DFT results

AuHf$_{3}$N (Pm$\bar{3}$m), -2% equibiaxial strain in (110); DFT (r2SCAN); electronic DOS in a window of about ±0.2 eV centered on the Fermi energy 0.525 states/eV per atom; strain energy 13.58 meV/atom; average in-plane stress (σ$_{xx}$ + σ$_{yy}$)/2 (tensile > 0) -6.771 GPa
cubic titanium carbide; DFT (r2SCAN); electronic DOS in a window of about ±0.2 eV centered on the Fermi energy 0.127 states/eV per atom; G$_{VRH}$ 193.7 GPa; Hill-averaged Young's modulus 466.3 GPa; c$_{11}$ 529.9 GPa; c$_{12}$ 128.1 GPa; c$_{44}$ 189.1 GPa [experiment: shear modulus 184 GPa, Young's modulus 462 GPa (298 K, average value), C11 513 GPa (single crystal, 298 K), C12 113 GPa, C44 175 GPa]